| formula | symmetry | case | method | result | measured |
|---|---|---|---|---|---|
| trigonal MgZrAs2Se6 | P-3m1 | - | r2SCAN+rVV10 | atomic volume 24 A^3/atom | - |
| Fe7Sb10O18Br8 | P-1 | - | r2SCAN+U+rVV10 | atomic volume 19 A^3/atom | volume = 18.91 Å³/atom (293 K, diffraction) |
| cubic NiPd6Sb | Fm-3m | - | r2SCAN meta-GGA | atomic volume 15 A^3/atom | - |
| tetragonal La2Pu3 | I4/mmm | - | r2SCAN+rVV10 | maximum magnetic moment on an individual atom 5.09 Bohr magnetons; saturation magnetization 0.47 T; Fermi-level spin polarization magnitude 18 %; energy by which FM order is favored over the best competing order -95 meV per magnetic atom | - |
| Na4Cu5O10 | C2/m | - | r2SCAN meta-GGA | maximum magnetic moment on an individual atom 0.09 Bohr magnetons; saturation magnetization 0.05 T; Fermi-level spin polarization magnitude 96 %; energy by which FM order is favored over the best competing order 8 meV per magnetic atom | - |
| monoclinic SrFe2O5 | C2/m | - | r2SCAN+U | heat of formation -1.8 eV atom⁻¹ | - |
| orthorhombic YCoGa | Pnma | - | r2SCAN meta-GGA | bulk modulus B 80 GPa | - |
| cubic caesium germanium iodide | - | - | r2SCAN meta-GGA | density ρ 4.64 g/cm3; E_compound − E_competing phases 19 meV per atom; E_coh 2.58 eV atom⁻¹ | - |
| tetragonal SrTiO2 | P4/mmm | - | r2SCAN+U | density ρ 4.92 g/cm3; E_compound − E_competing phases 82 meV per atom; DOS at E_F 0.22 per eV per atom | - |
| MnCoAl | Cmcm | (131) surface | r2SCAN meta-GGA | electron work function 4.7 eV | - |
| triclinic ZnFe2V3O11 | P-1 | - | r2SCAN+U | calculated E_g^dir 0.70 eV | - |
| tetragonal Mn2Al3Si2 | I4/mmm | double counting: fixed, bands: pbesol, kelvin: 600 | PBEsol+DMFT at 600 K with a fixed double counting, paramagnetic | energy gap from paramagnetic DMFT 0.0 eV; correlation-induced mass enhancement calculated with DMFT 1.27; electronic specific heat coefficient γ per formula unit from dynamical mean-field theory 7.5 mJ/(mol K²); long-time μ_loc (DMFT) 0.21 Bohr magnetons; largest DMFT instantaneous local moment m_inst along the spin quantisation axis 1.80 Bohr magnetons | - |